First-principles data

Within DFT (r2SCAN), 10H-zinc sulfide (uniaxial strain ∥ [112̄0]: -1.5%, transverse dimensions constant) is found to have a calculated smallest direct gap of 2.744 eV. In the lab, unstrained ZnS (sphalerite, F-43m) shows a band gap of 3.6 eV.
ScInN₂ (space group R3̄m) was studied in HSE03, where its calculated band gap equals 2.8 eV.
Within PBE+U, LaGdV₂O₆ (space group P4/mmm) (at 4 gigapascals) (remark: not the ground state) is found to have a largest spin moment on one atom of 6.903 μB.
Within MACE-MPA-0 (machine-learned potential), alpha-silicon nitride ((0001) plane strained biaxially by +2%) is found to have a volume of 11 Å³ per atom. Measurements on unstrained Si3N4 (P31c) find a volume of 10.49 Å³/atom (diffraction).
B1 magnesium sulfide was studied in DFT (r2SCAN), where its hole mass (harmonic mean over directions) equals 0.526 m_e and its melting point equals 2080 K. Measurements on it find a melting point of 2226 °C.
YAl₃N₄ (space group Cmmm) (under biaxial strain of +3% in the (001) plane, other dimensions fixed) was studied in DFT-PBE, where its lowest optical phonon at the zone centre (negative if imaginary) equals -75.85 cm⁻¹ and its mean electronic relative permittivity equals 7.280.
PdF₂ (palladium(II) fluoride) (space group P4₂/mnm) (in the NiF₂ lattice) was studied in DFT-PBEsol, where its density of states within about 0.2 eV of the Fermi level equals 0.653 states/eV per atom.
A sheet of VPBr (+1% biaxial strain in its plane) was studied in DFT (r2SCAN) (remark: doubtful), where its spin polarisation near the Fermi level equals -44.42 %.